First-principles data

tungsten; vdW-DF-cx; volume 15.9 Å³/atom; vs measured: volume = 15.85 Å³/atom (diffraction)
boron phosphide (space group P6₃/mmc); LDA; volume 15.5 Å³/atom; vs measured: BP (F-43m): volume = 11.77 Å³/atom (diffraction)
ordered Ta₀.₂₅Nb₀.₇₅C (space group Pm3̄m); PBE; volume 11.3 Å³/atom
SnSi₃Ge₂N₈ (space group Pm); PBEsol; volume 11.9 Å³/atom
HfSTe (space group P3m1); PBE+D3(BJ); volume 25.1 Å³/atom
AlIn₂GaSe₄ (space group I222); r2SCAN; volume 26.2 Å³/atom
tetragonal BaTiO3 (space group P4mm); PBE; volume 13.5 Å³/atom; vs measured: volume = 12.86 Å³/atom (diffraction)
Hf₂ZrSnO₈ (space group Immm); PBE; volume 12.9 Å³/atom
Cd₈Se₃STe₄ (space group P3m1); PBEsol; volume 30.8 Å³/atom
MoSn2 (space group P6222); LDA; volume 18.7 Å³/atom
Ti₂AlC MAX phase; PET-OMAD-S (machine-learned potential); volume 13.6 Å³/atom
Si₅CGe₄ (space group Imm2); PBEsol; volume 18.7 Å³/atom
ThBiSe (space group P4/nmm); PBEsol; volume 27.2 Å³/atom
Ba₄Zn₂AsPBi₂ (space group Cm); PBE; volume 34.3 Å³/atom
alpha-stannous oxide; PBE+D3; volume 18.6 Å³/atom; vs measured: volume = 17.46 Å³/atom (diffraction)
Mg₂Cd₂ZnHg₃Te₈ (space group Cm); PBEsol; volume 33.7 Å³/atom